First-principles data

According to r2SCAN meta-GGA, La₃Sb₅Ti (P6₃/mcm, #193) (remark: without dispersion, so weakly bound layers or chains may lie too far apart) has a unit-cell edge length a of 9.606 Å and a unit-cell edge length c of 6.332 Å. Experimentally, it has a = 9.532 Å (295 K, powder X-ray diffraction).

At the DFT-LDA level, perovskite SrGeO3 (stress-free, space group I4/mcm, pseudocubic axes a ≤ b ≤ c) (remark: this method missed its lab check; its symmetry isn't settled) shows a lattice parameter along the a axis of 3.759 Å, a b-axis length of 3.759 Å, a cell parameter along the c axis of 3.785 Å and a V_cell/Z of 53.50 Å^3.

According to DFT-LDA, wurtzite Al₀.₆₇Sc₀.₃₃N alloyed with Lu at 2.08% of the cation sites (fully relaxed, single Al₃₁Sc₁₆LuN₄₈ SQS) (remark: not checked against measurements) has a cell parameter a of 3.260 Å and a unit-cell edge c of 4.916 Å.

At the HSE06 hybrid DFT level, Hf₀.₅Zr₀.₅O₂ (Pca2₁) doped with Ce at 18.8% of the cation sublattice (fully relaxed, single Hf₁₃Zr₁₃Ce₆O₆₄ SQS) (remark: not checked against measurements) shows a cell parameter a of 5.309 Å, a b-axis lattice constant of 5.126 Å and a unit-cell edge c of 5.150 Å.

According to DFT-LDA, wz-Al₀.₆₇Sc₀.₃₃N containing compensating V_cation (2.08% of cation sites) and V_N (2.08% of N sites) (fully relaxed, single Al₃₁Sc₁₆N₄₇ SQS) has a cell parameter a of 3.264 Å and a unit-cell edge c of 4.873 Å.

At the r2SCAN meta-GGA level, ZrO₂ (polar orthorhombic Pca2₁) doped with Ba on 3.12% of the cation sublattice and charge-balanced by vacancies on 1.56% of O sites ((001) thin film under -1% biaxial strain, one quasirandom Zr₃₁BaO₆₃ supercell) (remark: not checked against measurements) shows a cell parameter a of 5.255 Å, a b-axis lattice constant of 5.024 Å and a unit-cell edge c of 5.157 Å.

According to DFT (PBEsol), wurtzite AlN with In on 4.17% of the cation sites and La on 4.17% of the cation sites (stress-free, one quasi-random Al44In2La2N48 cell) (remark: not checked against measurements) has a cell parameter a of 3.166 Å and a unit-cell edge c of 5.065 Å.

According to r2SCAN meta-GGA, CaMo₆S₈ (R3̄, #148) has an a-axis length of the hexagonal cell of 9.248 Å and a cell dimension c referred to hexagonal axes of 11.373 Å.

According to RPBE, BiPd (P6₃/mmc, #194) has a unit-cell edge length a of 4.355 Å and a unit-cell edge length c of 5.826 Å. In experiments on it, a = 4.23, c = 5.69 Å (sobolevskite).

According to HSE06 hybrid DFT, polar orthorhombic (Pca21) ZrO2 with Sc on 6.25% of the cation sites, compensating vacancies on 1.56% of the O sites and uncompensated vacancies on 1.56% of the O sites (stress-free, one quasi-random Zr30Sc2O62 cell) (remark: not checked against measurements) has a cell parameter a of 5.253 Å, a b-axis lattice constant of 5.054 Å and a unit-cell edge c of 5.087 Å.

According to DFT (PBEsol), HfO₂ (Pca2₁) doped with Sn at 25% of the cation sublattice (fully relaxed, single Hf₂₄Sn₈O₆₄ SQS) (remark: not checked against measurements) has a cell parameter a of 5.268 Å, a b-axis lattice constant of 5.013 Å and a unit-cell edge c of 5.062 Å.

At the DFT (PBEsol) level, NbS (P6̄m2, #187) shows a unit-cell edge length a of 3.2664 Å and a unit-cell edge length c of 3.2846 Å. Experiment gives NbS (P-6m2) a = 3.32, c = 3.23 Å (WC type, S-poor, in equilibrium with Nb, X-ray powder diffraction).

According to DFT-LDA, wurtzite Al₀.₆₇Sc₀.₃₃N:Be (12.5% of cation sites) with compensating N vacancies (4.17% of N sites) (fully relaxed, single Al₂₆Sc₁₆Be₆N₄₆ SQS) (remark: not checked against measurements) has a cell parameter a of 3.258 Å and a unit-cell edge c of 4.757 Å.

According to DFT-LDA, rutile TiO2 with 6 Ge for Ti in 8 formula units (one quasi-random cell, stress-free, space group Imm2, the ideal rutile cell's axes a ≤ b) (remark: not checked against measurements) has a lattice parameter along the a axis of 4.423 Å, a b-axis length of 4.423 Å, a cell parameter along the c axis of 2.891 Å and a V_cell/Z of 28.28 Å^3.

At the DFT-LDA level, perovskite SrTiO3 ((001) film clamped to the lattice of CaRuO3, space group I4cm, pseudocubic axes a ≤ b) (remark: not checked against measurements) shows a lattice parameter along the a axis of 3.772 Å, a b-axis length of 3.772 Å, a cell parameter along the c axis of 3.941 Å, a V_cell/Z of 56.08 Å^3 and a mean octahedron–anion–octahedron bond angle of 168.3 deg.

At the r2SCAN+rVV10 level, AlN (wurtzite), Sr content 8.33% and Sn content 8.33% of cation sites (fully relaxed, single Al₄₀Sr₄Sn₄N₄₈ SQS) (remark: not checked against measurements) shows a cell parameter a of 3.205 Å and a unit-cell edge c of 5.130 Å.

According to r2SCAN meta-GGA, HfO₂ (polar orthorhombic Pca2₁) doped with La on 6.25% of the cation sublattice and charge-balanced by vacancies on 1.56% of O sites ((001) thin film under +1% biaxial strain, one quasirandom Hf₃₀La₂O₆₃ supercell) (remark: not checked against measurements) has a cell parameter a of 5.334 Å, a b-axis lattice constant of 5.107 Å and a unit-cell edge c of 5.077 Å.

At the r2SCAN+rVV10 level, rutile TiO2 with 1 Ga for Ti and 1 interstitial H in 8 formula units (lowest arrangement found, stress-free, space group P1, the ideal rutile cell's axes a ≤ b) (remark: not checked against measurements) shows a lattice parameter along the a axis of 4.539 Å, a b-axis length of 4.655 Å, a cell parameter along the c axis of 2.957 Å, a V_cell/Z of 31.24 Å^3 and a maximum deviation from 90° of the angles between lattice vectors of 0.8 deg.

According to DFT (PBEsol), D022 Al3Ti (I4/mmm) (D022 structure) has a unit-cell edge length a of 3.8157 Å and a unit-cell edge length c of 8.5505 Å. Experimentally, Al3Ti (I4/mmm) has a = 3.848 Å (tetragonal).

According to DFT (PBEsol), ZrO₂ (Pca2₁) doped with Ti at 6.25% of the cation sublattice ((001) thin film under -3% biaxial strain, one quasirandom Zr₃₀Ti₂O₆₄ supercell) (remark: not checked against measurements) has a cell parameter a of 5.091 Å, a b-axis lattice constant of 4.879 Å and a unit-cell edge c of 5.160 Å.

According to r2SCAN+rVV10, the 12-formula-unit anatase TiO₂ cell containing 1 Be_Ti and 1 oxygen vacancy (V_O) (lowest-energy arrangement identified, unstressed, Cm, a ≤ b in the ideal anatase setting) (remark: not checked against measurements) has a lattice parameter along the a axis of 3.677 Å, a b-axis length of 3.770 Å, a cell parameter along the c axis of 9.728 Å, a V_cell/Z of 33.70 Å^3 and a maximum deviation from 90° of the angles between lattice vectors of 1.3 deg.

According to r2SCAN meta-GGA, CaPdCd2 (Pnma) (axes c < a < b) has a unit-cell edge length a of 7.974 Å, a cell length b of 8.093 Å and a unit-cell edge length c of 5.538 Å. Experiment gives CaPdCd2 (Pnma) a = 7.946, b = 8.095, c = 5.547 Å (single crystal, single-crystal X-ray diffraction, on the paper's own axes).

According to DFT (PBEsol), L12 LaTl3 (Pm-3m) has a unit-cell edge length a of 4.795 Å. Experiment gives it a = 4.806 Å (experimental value quoted from Gambino et al. 1968).

At the r2SCAN+rVV10 level, layered hexagonal (held flat) ZnO with Mg on 33.3% of the cation sites (stress-free, one quasi-random Zn32Mg16O48 cell) (remark: not checked against measurements) shows a cell parameter a of 3.441 Å and a unit-cell edge c of 4.330 Å.